Calculations on β-BeO (ε_[100] = -2%, uniaxial) with r2SCAN yield a V/N of 7.1 Å³ per atom. Experiment gives unstrained BeO (P42/mnm) a volume of 6.97 Å³/atom (diffraction).

With HSE06+D3, we obtain for HT-CuCN (space group R3m) (on the lattice of AgCN) (remark: doubtful: it relaxed to a cell whose proportions differ from the given one's by over 8%) an electron effective mass of 0.80 m_e.

Calculations on Pb2Cd3SnSe6 (space group P3m1, no. 156) with MS-PBEl yield a V/N of 25.9 Å³ per atom.

Calculations on SrLaVO4 (space group I4mm) with HSE06 yield a largest local spin magnetic moment μ_spin of 1.575 μ_B.

With PET-MAD-S 1.6 (machine-learned potential), we obtain for VNiAs (space group Pnma, no. 62) (ε_[100] = +1%, uniaxial) a V/N of 12.8 Å³ per atom.

With PBEsol, we obtain for TiFeIr6 (space group P-6m2, no. 187) (remark: not the ground state) a lowest optical phonon frequency at Γ (imaginary shown as negative) of 86.06 1/cm.

Calculations on Ir3NiCu2 (space group P4mm, no. 99) with PET-OMat-S (machine-learned potential) yield a lowest optical phonon frequency at Γ (imaginary shown as negative) of 69.38 1/cm.

Calculations on Y2AuPd3 (space group P4mm, no. 99) with HSE06 (remark: without LO-TO splitting) yield a top zone-centre optical mode of 167 1/cm.

With HSE06+D3(BJ), we obtain for Cu3PO4 (space group P-3m1, no. 164) a calculated electronic band gap of 1.87 eV.

Calculations on C4H4BI3N2 (space group P-1) with HSE06+D3(BJ) (remark: doubtful: it includes the strain energy of another functional's geometry) yield an E_f of -0.16 eV/atom.

Calculations on Ac2HfN2Se2 (space group I4/mmm, no. 139) with r2SCAN yield a threshold energy for strong absorption (10 per micrometer) of 2.923 eV, a reflectance R at λ = 589 nm of 24.84 %, an index of refraction n for 589 nm light of 2.971, an optical constant k at λ = 589 nm of 0.204, an index of refraction n for 193 nm light of 2.658 and an optical constant k at λ = 193 nm of 2.023.

Calculations on Sb3GaS4Te2 (space group Cm, no. 8) with r2SCAN yield an E_f of -0.18 eV/atom.

Calculations on KLa2NbO6 (space group R3, no. 146) with HSE06 yield an electron effective mass of 2.77 m_e.

With PBEsol, we obtain for B1 RbF (remark: without LO-TO splitting) a top zone-centre optical mode of 148 1/cm. Experiment gives it a highest zone-centre phonon of 156 cm⁻¹ (far-infrared reflection).

Calculations on TaS2 (space group R-3m, no. 166) (at 1 GPa) with r²SCAN+D3(BJ) yield a V/N of 19.1 Å³ per atom. In experiments on TaS2 (Fmm2) at ambient pressure, the volume is 35.06 Å³/atom (diffraction).

With r2SCAN, we obtain for RbInP (space group C2/m) a hole conductivity effective mass (directional harmonic mean) of 0.505 m_e, a Voigt–Reuss–Hill shear modulus of 19.80 GPa, an E_Hill of 48.45 GPa, a Poisson's ratio (Voigt–Reuss–Hill average) of 0.224 and a polycrystalline longitudinal sound velocity of 3.559 km s⁻¹.